* rock-salt barium sulfide, (001)-plane biaxial strain: +1%: DFT-PBEsol B0 43 GPa [measured: BaS (Fm-3m): bulk modulus = 55.1 GPa (high-pressure X-ray diffraction)]
* rock-salt lanthanum arsenide: DFT-r2SCAN B0 70 GPa [measured: bulk modulus = 92 GPa]
* SiSn (R-3m, no. 166): PET-OMAD-S (machine-learned potential) B0 53 GPa
* LuCuS2 (P3m1): PET-OMAD-S (machine-learned potential) B0 78 GPa
* Li2InGaTe4 (I-4, no. 82): DFT (LDA) B0 31 GPa
* cadmium chloride (CdCl2) (Pnnm, no. 58): DFT-PBEsol B0 33 GPa
* Ca4TeS3 (Pm-3m, no. 221): DFT-PBEsol B0 54 GPa
* BaMg2Bi2 (C2/m, no. 12): DFT-PBEsol B0 36 GPa
* SrCa3Te4 (Pm-3m, no. 221): DFT-PBEsol B0 39 GPa
* Li3In2 (R-3m, no. 166): PET-OMAD-S (machine-learned potential) B0 33 GPa
* WMoCSi (P3m1, no. 156): DFT-PBEsol B0 287 GPa
* In2GaAlN4 (P-42m, no. 111): DFT-PBEsol B0 162 GPa
* zinc-blende ZnS (F-43m): PET-OMAD-S (machine-learned potential) B0 76 GPa [measured: bulk modulus = 75 GPa (zincblende)]
* CsInSe2 (I4/mcm): PET-OMAD-S (machine-learned potential) B0 19 GPa
* perovskite potassium tantalate: DFT-PBEsol B0 204 GPa [measured: bulk modulus = 235 GPa (cubic perovskite, adiabatic)]
* zinc silicon nitride (ZnSiN2) (P3m1, no. 156), (10-10)-plane biaxial strain: -1%: DFT-PBEsol B0 199 GPa